Simulation summary

compound  space group  functional  result  lab value
orthorhombic TiNbGaAl  No. 47  r2SCAN  average Ti Bader charge 1.06 e; average Nb Bader charge 0.01 e; average Ga Bader charge -1.17 e; average Al Bader charge 0.09 e  -
rhombohedral silver bismuth selenide  No. 166  HSE06  theoretical smallest direct gap 1.40 eV; theoretical fundamental gap including spin–orbit effects 0.39 eV; theoretical spin-orbit-corrected direct band-gap energy 0.96 eV  AgBiSe2 (P-3m1): band gap 0.6 eV (at an unstated temperature)